{"compound": "WMo3O12", "system": "sheet, +2% uniaxial strain in its plane, at right angles to a shortest lattice vector, other dimensions held", "method": "HSEsol", "calculated energy gap [eV]": 1.04}
{"compound": "monoclinic InSc2AlN4", "space_group": "P2/m", "method": "GGA-PBEsol", "remark": "doubtful", "direction-averaged hole mass mh (harmonic mean) [m_e]": 0.446}
{"compound": "rhombohedral Bi2Te3", "space_group": "R-3m", "measured": "shear modulus = 18 GPa (polycrystal, 300 K, resonant ultrasound), Young's modulus = 32.4 GPa (single crystal, bulk, nanoindentation), C11 = 68.47 GPa (single crystal, 300 K, sound velocity), C12 = 21.77 GPa (single crystal, 300 K), C13 = 27.04 GPa (single crystal, 300 K, sound velocity), C33 = 47.68 GPa (single crystal, 300 K, sound velocity)", "method": "PET-OMat-S+D3(BJ) (machine-learned potential)", "polycrystalline shear modulus in the Voigt-Reuss-Hill approximation [GPa]": 17.71, "aggregate Young's modulus Y (VRH) [GPa]": 46.49, "elastic tensor component C11 [GPa]": 66.78, "elastic tensor component C12 [GPa]": 24.52, "elastic tensor component C13 [GPa]": 33.79, "elastic tensor component C33 [GPa]": 54.10}
{"compound": "Y6ScGaN8", "space_group": "C2/m", "method": "GGA-PBEsol", "average Ga-site bond length (6 nearest neighbors) [angstrom]": 2.303}
{"compound": "monoclinic YScInN3", "space_group": "C2/m", "system": "sheared by +1.5% between the [010] and [001] axes", "method": "GGA-PBEsol", "strain energy Es [meV/atom]": 1.130, "stress in shear [GPa]": 1.899}
{"compound": "monoclinic Ga3Al4PAs6", "space_group": "Cm", "method": "GGA-PBE", "shortest As–neighbor distance in the first coordination shell [angstrom]": 2.471, "maximum first-shell bond length around arsenic [angstrom]": 2.498}
{"compound": "rhombohedral Au2NiSn3", "space_group": "R-3c", "method": "LDA", "DOS within ~0.4 eV of EF [states/eV per atom]": 0.420}
{"compound": "monoclinic PbCd5Se5Te", "space_group": "Cm", "method": "PET-MAD-S 1.6 (machine-learned potential)", "remark": "without LO-TO splitting", "ω_max(Γ) [cm-1]": 193}
{"compound": "monoclinic Mg2CdZnO4", "space_group": "Pm", "system": "sheared by +2.25% between the [001] and [010] axes", "method": "GGA-PBEsol", "remark": "doubtful", "direction-averaged hole mass mh (harmonic mean) [m_e]": 0.732}
{"compound": "orthorhombic Ge2SiN4", "space_group": "Imma", "system": "under biaxial strain of -3% in the (001) plane, other dimensions fixed", "method": "GGA-PBE", "calculated lowest direct bandgap [eV]": 2.531}
{"compound": "tetragonal RbZn4As3", "space_group": "P4/mmm", "measured": "band gap = 0.58 eV (polycrystal, Arrhenius fit of intrinsic resistivity above 595 K)", "method": "r²SCAN", "calculated lowest direct bandgap [eV]": 0.297}
{"compound": "rhombohedral Li2TaNbS6", "space_group": "R-3", "system": "-0.5% uniaxial strain parallel to [0001]", "method": "GGA-PBEsol", "volume [A^3/atom]": 18.4}